PBE+U gives V₂InScO₈ in No. 164 an E_f of -2.56 eV per atom.
DFT (LDA) gives a freestanding sheet of SnTiS₂Se₂ an E_f of -0.74 eV per atom.
PW91 predicts that Ga₉ScLu₂ in No. 164 (remark: doubtful: it includes the strain energy of another functional's geometry) has an E_f of -0.48 eV per atom.
MACE-MPA-0 (machine-learned potential) gives Ni₄Pt₃Ge₃Si in No. 156 an E_f of -0.32 eV per atom.
DFT-PBEsol gives ordered Ta₀.₅Nb₀.₅P in No. 5 an E_f of -1.07 eV per atom.
DFT-PBEsol gives NiCoRuSi₆ in No. 156 (remark: doubtful: it includes the strain energy of another functional's geometry) an E_f of -0.46 eV per atom.
PET-OMat-S (machine-learned potential) gives NiCu₂PtSi₄ in No. 6 an E_f of -0.22 eV per atom.
DFT-PBEsol gives YLaO₃ in No. 161 (remark: doubtful) an E_f of -3.53 eV per atom.
DFT-PBE gives GaAlCu₂O₄ in No. 164 an E_f of -1.69 eV per atom.
rev-vdW-DF2 predicts that ReWSe₂Te₂ in No. 187 (remark: doubtful: it includes the strain energy of another functional's geometry) has an E_f of -0.04 eV per atom.
PET-MAD-S 1.6 (machine-learned potential) gives Ta2Ti3CN4 in Cm an E_f of -1.34 eV per atom.
DFT-PBEsol gives Pb₂Co₃S₂ in No. 166 an E_f of -0.28 eV per atom.
rSCAN gives Ga₃NPAs in No. 44 (remark: doubtful: it includes the strain energy of another functional's geometry) an E_f of -0.29 eV per atom.
DFT-PBE gives Co4Hf4Ge7 in I4/mmm an E_f of -0.55 eV per atom.
DFT-PBE gives Ge₂As₂S₂Te₃ in No. 8 an E_f of -0.03 eV per atom.
DFT-PBEsol predicts that TiSiO₄ in No. 216 has an E_f of -2.95 eV per atom.
DFT-PBEsol predicts that Sn₆Fe₆Nb in No. 191 has an E_f of -0.04 eV per atom.
DFT-PBEsol predicts that alpha-AlTi₃C₂ has an E_f of -0.83 eV per atom.
DFT-r2SCAN gives ordered Al₀.₈₇₅Ga₀.₁₂₅As in No. 6 (remark: doubtful: it includes the strain energy of another functional's geometry) an E_f of -0.61 eV per atom.
PBE+D3(BJ) gives ordered WS₀.₅Se₁.₅ in No. 156 an E_f of -0.64 eV per atom.
DFT-PBEsol gives a freestanding sheet of Bi₂SrTe₄ an E_f of -0.60 eV per atom.
DFT-PBE gives In₂Te₅ in No. 87 an E_f of -0.23 eV per atom. When In2Te5 (phase not stated) is measured, the formation enthalpy is -175.3 kJ/mol, or -0.2596 eV/atom (298.15 K).
PET-OMAD-S (machine-learned potential) predicts that Sn2S2SeTe in P3m1 (P3m1 order with 30% unlike pairs) (remark: doubtful: it includes the strain energy of another functional's geometry) has an E_f of -0.29 eV per atom.
vdW-DF-C09 gives TaBiSr₂O₆ in No. 14 an E_f of -2.71 eV per atom.
PW91 predicts that SiC in No. 156 (remark: doubtful: it includes the strain energy of another functional's geometry) has an E_f of -0.05 eV per atom. When SiC (F-43m) is measured, the formation enthalpy is -0.379 eV per atom (give or take 0.033, at 298 K).
DFT-PBE predicts that ordered In₀.₇₅Ga₀.₂₅Te in No. 97 (remark: doubtful: it includes the strain energy of another functional's geometry) has an E_f of -0.25 eV per atom.
DFT-r2SCAN gives a freestanding sheet of ordered GaSe₀.₅S₀.₅ an E_f of -0.73 eV per atom.
PET-OMAD-S (machine-learned potential) gives Sn₅SbAs₆ in No. 8 an E_f of -0.01 eV per atom.
DFT-r2SCAN predicts that Al2Cd in I4/mmm has an E_f of 0.15 eV per atom.
rev-vdW-DF2 gives VMoTe₄ in No. 187 an E_f of -0.28 eV per atom.
DFT-PBEsol predicts that CuAgBr₂ in No. 156 has an E_f of -0.34 eV per atom.
DFT-PBE gives paraelectric LiNbO3 in R-3c (remark: doubtful: it includes the strain energy of another functional's geometry) an E_f of -2.56 eV per atom. As measured, LiNbO3 (R3c) has a formation enthalpy of -1338 kJ/mol.